We ran HSE06 hybrid DFT on B2 InRh ((001) plane strained biaxially by -1.5%) and found that its computed band gap is 0.00 eV.
When SnZn₂Co₃ (space group P3̄m1) is calculated with HSE06 hybrid DFT, the computed band gap is 0.00 eV.
We ran DFT-LDA on CsK2TlCl4 (space group P2/m) (+1.5% biaxial strain in the (010) plane, other dimensions held) and found that its computed band gap is 3.76 eV.
When stannite SnHgCu₂Te₄ (uniaxial strain ε = +1.2% along [001]) is calculated with DFT-LDA, the computed band gap is 0.00 eV.
We ran HSE06+D3(BJ) on Hf₂S₂SeTe (space group Cm) (at 4 gigapascals) (remark: doubtful) and found that its computed band gap is 0.20 eV.
When CuPdSc₂ (space group Fm3̄m) is calculated with optB86b-vdW, the computed band gap is 0.00 eV.
We ran HSE06 hybrid DFT on ordered Ga₀.₅In₀.₅As (space group Pmc2₁) and found that its computed band gap is 0.70 eV. Experiment gives Ga0.5In0.5As (alloy, F-43m) a band gap of 0.81 eV.
We ran HSE06 hybrid DFT on Nb2WCo4Pt (space group Pmmm) and found that its computed band gap is 0.00 eV.
When In₆P₄AsSb (space group P3m1) (at 6 gigapascals) is calculated with HSE06 hybrid DFT, the computed band gap is 0.27 eV.
We ran HSE06 hybrid DFT on Sb₂WO₆ (space group C2/m) and found that its computed band gap is 2.30 eV. As measured, Sb2WO6 (P-1) has a band gap of 2.42 eV (nanostructure, UV-vis absorption edge of a suspension).
When Al₃In₂As₃Sb₂ (space group Imm2) is calculated with HSE06 hybrid DFT, the computed band gap is 1.02 eV.
We ran WC on L12 GaFe₃ (uniaxial strain ε = +1.5% along [111]) and found that its computed band gap is 0.00 eV.
When Te₂As₂Se (space group R3̄m) is calculated with LAK, the computed band gap is 0.68 eV. Experiment gives Te2As2Se (amorphous) an optical gap of 1.2 eV (absorption gap extrapolated to 0 K).
When C₁₀H₈N₂ (space group P2₁/c) (uniaxial strain ε = +1% along [001]) is calculated with DFT-LDA, the computed band gap is 3.13 eV.
We ran DD-RSH-CAM on Mg₃As₂ (space group C2/m) and found that its computed band gap is 1.65 eV. When Mg3As2 (cubic, Ia-3) is measured, the band gap is 2.6 eV.
When YCaB₂S₆ (space group R3̄) (at 0.5 gigapascals) is calculated with r2SCAN meta-GGA, the computed band gap is 0.00 eV.
We ran evGW0@r²SCAN on ScB₂N₃ (space group P6₃/m) (in the AlB₂N₃ lattice) and found that its computed band gap is 3.20 eV.
When NaBrF₂ (space group R3̄m) is calculated with GGA-PBEsol, the computed band gap is 1.50 eV.
We ran HSE06 hybrid DFT on In2Ga2PSb3 (space group P3m1) (-2.4% biaxial strain in the (0001) plane, other dimensions held) and found that its computed band gap is 0.00 eV.
When Ti₄O₅ (space group I4/m) (+2% (100) biaxial strain, out-of-plane dimension fixed) is calculated with GGA-PBEsol, the computed band gap is 0.00 eV.
We ran r2SCAN meta-GGA on corundum-type Mg4Ta2O9 (space group P-3c1) (+0.75% biaxial strain in the (0001) plane) and found that its computed band gap is 4.70 eV.
When Ruddlesden–Popper Ti₂Sr₃O₇ is calculated with r2SCAN meta-GGA, the computed band gap is 2.35 eV. Measurements on it find a band gap of 3.14 eV (powder, UV-visible diffuse reflectance).
We ran r²SCAN+SOC on GaNi₆Mn (space group P4/mmm) and found that its computed band gap is 0.00 eV.
When Fe4IrAl5 (space group P4/mmm) (-0.8% biaxial strain in the (001) plane) is calculated with PBEsol+DMFT, the computed band gap is 0.00 eV.
We ran rVV10 on C₁₈H₁₀S₄ (space group P1̄) (at 4 gigapascals) and found that its computed band gap is 0.57 eV.
When Sn₃Ni₃Pd (space group Cm) is calculated with HSE06 hybrid DFT, the computed band gap is 0.00 eV.
When In₂CaAs₂ (space group P6₃/mmc) is calculated with GW (G₀W₀@r²SCAN), the computed band gap is 0.59 eV.
When ZnCd₂MgTe₄ (space group R3m) (R3m chemical order, 30% hetero-pairs) is calculated with HSE06 hybrid DFT, the computed band gap is 1.79 eV.
When Rh₂CrMg (space group P4/mmm) is calculated with AM05, the computed band gap is 0.00 eV.
We ran r²SCAN-L on ZrHf₅C₂P₂ (space group Amm2) ((100) plane strained biaxially by +1.5%) and found that its computed band gap is 0.00 eV.
When RuO4 (space group C2/c) is calculated with MN12-SX, the computed band gap is 3.71 eV.
When ordered Hf₀.₅Ti₁.₅Sn (space group P3̄m1) is calculated with GGA-PBEsol, the computed band gap is 0.00 eV.